{"compound": "pseudobrookite-type aluminum titanate", "method": "HSE06+D3", "magnetic moment per atom [μB/atom]": 0.00}
{"compound": "orthorhombic Cs2Mg3Te4", "space_group": "Ibam", "method": "r2SCAN+rVV10", "lattice thermal conductivity along the most conductive direction at 300 K (BTE, r2SCAN) [W/(m K)]": 0.91}
{"compound": "cubic nickel orthotitanate (Ni2TiO4)", "space_group": "Fd-3m", "system": "temperature: 300", "method": "Boltzmann equation in r2SCAN+U", "remark": "without scattering by spins", "average κ_lat (r2SCAN+U, 300 K) [W/(m K)]": 24.31, "smallest principal value of the lattice thermal conductivity tensor at 300 K from the Boltzmann transport equation with r²SCAN+U [W/(m K)]": 24.31, "κ_L,max/κ_L,min at 300 K from the r²SCAN+U phonon BTE": 1.00}
{"compound": "tetragonal YHf4N4", "space_group": "I4/m", "method": "r2SCAN meta-GGA", "intrinsic resistivity at 300 K [micro-ohm cm]": 26.5}
{"compound": "rhombohedral Lu3Ir7B2", "space_group": "R-3m", "method": "r2SCAN meta-GGA", "magnetic moment per atom [μB/atom]": 0.00}
{"compound": "orthorhombic beryllium silicon nitride", "method": "HSE06 hybrid DFT", "computed bandgap energy [eV]": 6.50}
{"compound": "ZnInAlS4", "space_group": "I-4", "method": "HSE06 hybrid DFT", "computed bandgap energy [eV]": 3.33}
{"compound": "tetragonal YIn2Sn", "space_group": "P4/mmm", "method": "r2SCAN meta-GGA", "magnetic moment per atom [μB/atom]": 0.00}
{"compound": "orthorhombic Mg2GeSiN4", "space_group": "Pmn21", "method": "r2SCAN+rVV10", "K_0 [GPa]": 176}
{"compound": "α-rubidium azide", "system": "(112) facet", "method": "r2SCAN meta-GGA", "IP [eV]": 4.79}
{"compound": "orthorhombic ThAuAl2", "space_group": "Cmcm", "method": "r2SCAN meta-GGA", "E_f [eV per atom]": -0.56}
{"compound": "orthorhombic La3Bi7", "space_group": "Cmmm", "method": "r2SCAN meta-GGA", "E_f [eV per atom]": -0.71}
{"compound": "Zr2RuSi2", "space_group": "C2/m", "method": "r2SCAN meta-GGA", "volumetric mass density [g/cm3]": 6.65, "formation energy with respect to competing phases [meV per atom]": 15, "cohesive energy [eV per atom]": 6.37, "D(E_F) [per eV per atom]": 0.41}
{"compound": "monoclinic TlPdF6", "space_group": "C2/c", "method": "r2SCAN+rVV10", "magnetic moment per atom [μB/atom]": 0.00}
{"compound": "cubic Ca3CdO4", "space_group": "Pm-3m", "method": "r2SCAN meta-GGA", "E_f [eV per atom]": -2.74}
{"compound": "tetragonal Ba3OsO7", "space_group": "P4/mbm", "method": "r2SCAN meta-GGA", "modulus of rigidity (G) [GPa]": 37, "E [GPa]": 96}
{"compound": "monoclinic Ba2Ag2HfSe5", "space_group": "C2/m", "system": "start: r²SCAN", "method": "GW (G0W0@r2SCAN)", "computed bandgap energy [eV]": 1.18}
{"compound": "tetragonal Nb5Ga3", "space_group": "I4/mcm", "method": "DFT (PBEsol)", "E_f [eV per atom]": -0.37, "experiment": "formation enthalpy = -212 kJ/mol (give or take 0.018, by direct synthesis calorimetry)"}
{"compound": "rhombohedral Bi2CuFeO6", "space_group": "R3", "method": "Boltzmann equation in the hybrid HSE06", "wave-like tunneling fraction of κ_L at 300 K from the Boltzmann transport equation with HSE06 [%]": 16.02, "HSE06 average phonon linewidth-to-frequency ratio at 300 K [%]": 4.5}
{"compound": "orthorhombic BaYCuSe3", "space_group": "Cmcm", "method": "r2SCAN meta-GGA", "volumetric mass density [g/cm3]": 5.62, "formation energy with respect to competing phases [meV per atom]": -60, "cohesive energy [eV per atom]": 4.79}
{"compound": "tetragonal Cu2InBSe4", "space_group": "I-4", "method": "r2SCAN+rVV10", "E_f [eV per atom]": -0.34}
{"compound": "orthorhombic Nb2SbO6F", "space_group": "Imma", "method": "r2SCAN meta-GGA", "volumetric mass density [g/cm3]": 4.97, "formation energy with respect to competing phases [meV per atom]": 180, "cohesive energy [eV per atom]": 5.75}
{"compound": "hexagonal TbPdCu4", "space_group": "P-6m2", "system": "spin-orbit: if heavy", "method": "r2SCAN with the coupling to phonons", "γ (r2SCAN, with SOC correction if any) [mJ/(mol K²)]": 9.30}
{"compound": "monoclinic Ca2FeN2", "space_group": "C2/m", "method": "r2SCAN meta-GGA", "magnetic moment per atom [μB/atom]": 0.00}